Calculated properties

Task: estimate the DFT (PBEsol) result for Zn-site In in Zn₂AgSr₃Ba₃ (P31m) (1 out of 6).
Answer: unit cell dimension a 8.677 Å, c lattice constant 5.268 Å, average distance from the dopant site to its 9 nearest neighbors 3.583 Å and relative change in mean atomic volume 1.149 %

Q: What does r2SCAN meta-GGA give for Mo₄WNb₂ (R3m)?
A: The unit cell dimension a is 4.512 Å and the c lattice constant is 19.36 Å.

In experiments on CuS2 (pyrite type, Pa-3), the density is 4.24 g/cm³.
Q: What does r2SCAN meta-GGA give for CuS2 (R-3m)?
A: The unit cell dimension a is 3.655 Å, the c lattice constant is 13.35 Å, the volumetric mass density is 4.117 g cm⁻³, the mean nearest-neighbour distance is 2.162 Å and the shortest interatomic distance is 2.027 Å.

Task: estimate the r2SCAN+D3(BJ) result for vanadium-site Mg in ordered VCl₁.₅Br₁.₅ (P-62m) (1 out of 6).
Answer: unit cell dimension a 6.318 Å, c lattice constant 6.048 Å, average distance from the dopant site to its 6 nearest neighbors 2.554 Å and relative change in mean atomic volume 1.451 %

Q: What does r2SCAN meta-GGA give for In substituting for Bi in Ba4ScBi3O12 (Im-3m) (1 in 6)?
A: The unit cell dimension a is 8.508 Å, the average distance from the dopant site to its 6 nearest neighbors is 2.160 Å and the relative change in mean atomic volume is -2.184 %.

Task: estimate the HSE06 hybrid DFT result for Se substituting for O (6-fold site) in CsNaTiO3 (Cmcm) (1 in 24).
Answer: unit cell dimension a 5.995 Å, b 12.74 Å, c lattice constant 5.570 Å, mean distance between the dopant and the closest atom 2.423 Å and relative change in mean atomic volume 11.15 %

Q: What does DFT (PBEsol) give for AgLi₂NaI₄ (Aem2)?
A: The unit cell dimension a is 9.267 Å, the b is 9.340 Å, the c lattice constant is 12.87 Å, the volumetric mass density is 3.890 g cm⁻³, the mean nearest-neighbour distance is 2.784 Å and the average distance d_avg from Na to the 4 nearest atoms is 3.029 Å.

Experiment gives TaCo3 (Pm-3m) a = 3.647 Å (α, fcc).
Task: estimate the DFT (PBEsol) result for L12 TaCo3 (Pm-3m).
Answer: unit cell dimension a 3.587 Å

Task: estimate the rVV10 result for Nb-site Cr (site 2 of 2) in Mo₂Nb₂S₃Se₅ (P3m1) (1 out of 6).
Answer: unit cell dimension a 3.365 Å, c lattice constant 25.49 Å, average distance from the dopant site to its 6 nearest neighbors 2.465 Å and relative change in mean atomic volume -1.037 %

Task: estimate the r2SCAN meta-GGA result for Sn₂AuPtSr (P4/nmm).
Answer: unit cell dimension a 4.719 Å, c lattice constant 10.78 Å, volumetric mass density 9.921 g cm⁻³, mean nearest-neighbour distance 2.854 Å and shortest interatomic distance 2.632 Å

Measurements on SnRh2Cr (I4/mmm) find a = 4.09, c = 7.16 Å.
Task: estimate the DFT (PBEsol) result for SnRh₂Cr (I4/mmm).
Answer: unit cell dimension a 4.031 Å and c lattice constant 7.246 Å

Task: estimate the HSE06 hybrid DFT result for S substituting for Cl (12-fold site) in Ba2SrCl6 (P-62m) (1 in 36).
Answer: unit cell dimension a 8.058 Å, c lattice constant 4.509 Å, average distance from the dopant site to its 12 nearest neighbors 3.410 Å and relative change in mean atomic volume 0.236 %

Q: What does r2SCAN meta-GGA give for Zr-site Hf (site 1 of 2) in ordered Zr₀.₇₅Ti₀.₂₅N (I4/mmm) (16.7% Hf-doped)?
A: The unit cell dimension a is 4.514 Å, the c lattice constant is 8.989 Å, the average distance from the dopant site to its 6 nearest neighbors is 2.226 Å and the relative change in mean atomic volume is -0.505 %.

Task: estimate the r2SCAN meta-GGA result for Au substituting for Ag (site 1 of 2) in BaAgO2 (P4/mmm) (12.5% Au).
Answer: unit cell dimension a 4.285 Å, c lattice constant 3.659 Å, average distance from the dopant site to its 4 nearest neighbors 2.031 Å and relative change in mean atomic volume 0.360 %

Q: What does HSE06 hybrid DFT give for Ca₂Na₄Ge₂ICl₁₁ (P1) (two solute atoms near each other)?
A: The unit cell dimension a is 10.30 Å, the b is 10.28 Å, the c lattice constant is 10.33 Å and the shortest I–I distance is 4.031 Å.

Q: What does r2SCAN meta-GGA give for Sr-site K in Cu₂Ca₂Sr (P4/mbm) (1 out of 6)?
A: The unit cell dimension a is 7.965 Å, the c lattice constant is 4.425 Å, the average distance from the dopant site to its 4 nearest neighbors is 3.328 Å and the relative change in mean atomic volume is 0.407 %.

Experiment gives FeB (Pnma) a = 5.51, b = 2.95, c = 4.06 Å (powder, room-temperature XRD, on the paper's own axes) and a density of 6.7 g/cm³ (orthorhombic).
Q: What does DFT (PBEsol) give for FeB (Pnma)?
A: The unit cell dimension a is 5.319 Å, the b is 2.939 Å, the c lattice constant is 3.958 Å, the volumetric mass density is 7.155 g cm⁻³, the mean nearest-neighbour distance is 1.955 Å and the average distance d_avg from Fe to the 7 nearest atoms is 2.120 Å.

Task: estimate the r2SCAN meta-GGA result for In-site Cd in InPdPtSc (F-43m) (1 out of 8).
Answer: unit cell dimension a 6.533 Å, average distance from the dopant site to its 8 nearest neighbors 2.846 Å and relative change in mean atomic volume -0.151 %

Q: What does r2SCAN meta-GGA give for Cr substituting for Co (site 2 of 2) in Co3Se4O10Cl2 (C2/m) (1 in 6)?
A: The unit cell dimension a is 7.309 Å, the b is 13.91 Å, the c lattice constant is 5.825 Å, the average distance from the dopant site to its 4 nearest neighbors is 1.980 Å and the relative change in mean atomic volume is 0.312 %.

When MgO (Fm-3m) is measured, a = 4.2 Å (fcc).
Task: estimate the r2SCAN meta-GGA result for MgO (Fm-3m).
Answer: unit cell dimension a 4.195 Å

Q: What does r2SCAN meta-GGA give for O-site N (next to 2 Sc and 1 Ta) in NbTaSc₂O₈ (Immm) (4.17% N-doped)?
A: The unit cell dimension a is 6.263 Å, the b is 6.706 Å, the c lattice constant is 6.860 Å and the relative change in mean atomic volume is 0.589 %.

Task: estimate the r2SCAN meta-GGA result for Nb-site Zr in sulvanite NbCu₃Te₄ (P-43m) (1 out of 4).
Answer: unit cell dimension a 5.973 Å, average distance from the dopant site to its 10 nearest neighbors 2.891 Å and relative change in mean atomic volume 0.558 %

Q: What does r2SCAN meta-GGA give for Cr₃Ta₄C₇ (R3)?
A: The unit cell dimension a is 8.185 Å and the c lattice constant is 7.562 Å.

Q: What does r2SCAN meta-GGA give for Rh-site Co in PtRh₃Ca₂ (R-3m) (1 out of 12)?
A: The unit cell dimension a is 5.295 Å, the c lattice constant is 13.20 Å, the average distance from the dopant site to its 6 nearest neighbors is 2.611 Å and the relative change in mean atomic volume is -0.405 %.